orthorhombic BaCl2 (space group Pnma) / SevenNet-0 (machine-learned potential) / V/N 30.8 Å³/atom [observed: volume = 29.24 Å³/atom (diffraction)]
GeSi5N8 (space group No. 6) / DFT (PBE) / unit-cell parameter a 7.715 Å / unit-cell edge length b 2.955 Å / length of lattice vector c 7.742 Å